Li3PrBi2 (P-3m1): theory against experiment

Lattice constant a
- experiment: 4.667 Å (single crystal, 200 K, single-crystal X-ray diffraction)
- calculated, GGA-PBEsol: 4.641 Å

Lattice constant c
- experiment: 7.435 Å (200 K, diffraction)
- calculated, GGA-PBEsol: 7.388 Å

Volume
- experiment: 23.38 Å³/atom (200 K, diffraction)
- calculated, r²SCAN: 24.02 Å³/atom
- calculated, MACE-MPA-0 (machine-learned potential): 23.98 Å³/atom
- calculated, GGA-PBEsol: 22.97 Å³/atom
- calculated, GGA-PBE: 24.1 Å³/atom